DFT results

| Crystal | Symmetry | Case | Theory | Remark | Result | measured |
|---|---|---|---|---|---|---|
| hafnium germanide (Hf$_2$Ge) | I4/mcm, tetragonal | -3% equibiaxial strain in (001) | r2SCAN | - | lattice strain perpendicular to the (001) planes 1.837 % | - |
| full-Heusler Fe$_2$SnTi | - | - | r2SCAN | - | crystal density 8.601 g/cm3; avg. NN distance r$_{NN}$ 2.594 Å; unit cell dimension a 5.990 Å; average Sn-site bond length (8 nearest neighbors) 2.594 Å | a = 6.063 Å (powder, 295 K) |
| ZrTaGa4Al6 | I-42m | - | PBEsol | - | formation energy -0.20 eV/atom | - |
| MgSO4 | Pmn21 | - | PET-OMAD-S (machine-learned potential) | - | bulk modulus 77 GPa | MgSO4 (Cmcm): bulk modulus 64.11 GPa (neutron powder diffraction to 6.4 GPa at room temperature) |
| magnesium acetylide | C2/m, monoclinic | - | DD-r2SCANH | - | calculated bandgap 4.19 eV | - |
| Mg-Ti-Sn compound MgTi$_2$Sn | P4/mmm, tetragonal | - | HSE06 | - | density of states within about 0.2 eV of the Fermi energy 0.612 states/eV per atom; avg. Fermi velocity v$_F$ 4.269 10⁵ m/s | - |
| AlAsBi$_3$Ga$_3$ | Pmm2, orthorhombic | - | PBEsol | - | formation energy -0.01 eV/atom | - |
| ClIK | Cm, monoclinic | - | r2SCAN | without LO-TO splitting | highest Γ-point phonon frequency 279 cm-1 | - |
| beta-mercuric sulfide | - | - | PBEsol | without LO-TO splitting | highest Γ-point phonon frequency 171 cm-1 | HgS (F-43m): highest zone-centre phonon 177 cm⁻¹ (film, optical spectra) |
| Mn-Co-Ni compound MnCoNi$_4$ | Pmm2, orthorhombic | P = 20 GPa | r2SCAN | - | density of states within about 0.2 eV of the Fermi energy 0.834 states/eV per atom; spin polarization around the Fermi energy -65.47 %; largest single-site spin moment (m$_{max}$) 3.425 Bohr magnetons | - |
| V-Mo compound VMo | Pm$\bar{3}$m, cubic | - | GW (G₀W₀@PBE) | - | density of states within about 0.2 eV of the Fermi energy 0.863 states/eV per atom; avg. Fermi velocity v$_F$ 5.442 10⁵ m/s | - |
| BaPt2In | R-3m | - | PBEsol | - | elastic tensor component C$_{13}$ 22.67 GPa; elastic tensor component C$_{33}$ 87.35 GPa; elastic tensor component C$_{44}$ 15.97 GPa; free-carrier plasma energy averaged over all directions 4.720 eV; intraband plasma frequency ω$_p$ (E ∥ ab) 5.587 eV; product of resistivity and electron mean free path, averaged over directions 17.42 10⁻¹⁶ Ω m² | - |